Crystal  Space group  Functional  Result  experiment
Bi2 Hg1 S4  Fd-3m, No. 227  HSE06  calculated smallest direct band-gap energy E_g,dir 1.35 eV  Bi2 Hg1 S4 (C2/m): band gap 1.41 eV (powder, diffuse reflectance)
Ge1 Li4 O6 Ti1  Cm, No. 8  HSE06  calculated smallest direct band-gap energy E_g,dir 5.98 eV  -
Cl1 Cu1  Fm-3m, No. 225  B3LYP  calculated smallest direct band-gap energy E_g,dir 3.93 eV; density 4.51 g/cm³  Cl1 Cu1 (F-43m): band gap 3.4 eV, density 4.19 g/cm³
Cu1 Na1 S1  Cmcm, No. 63  HSE06  calculated smallest direct band-gap energy E_g,dir 3.31 eV  -
H1 O1 Rb1  P4/nmm, No. 129  r2SCAN  calculated smallest direct band-gap energy E_g,dir 4.37 eV  -
Cl6 Nb1 Rb1  R-3, No. 148  HSE06  calculated smallest direct band-gap energy E_g,dir 3.37 eV  -
Mg1 N2 W1  P63/mmc, No. 194  HSE06  calculated smallest direct band-gap energy E_g,dir 2.41 eV  -
F4 Na1 Sc1  I4/mcm, No. 140  r2SCAN  calculated smallest direct band-gap energy E_g,dir 6.19 eV  -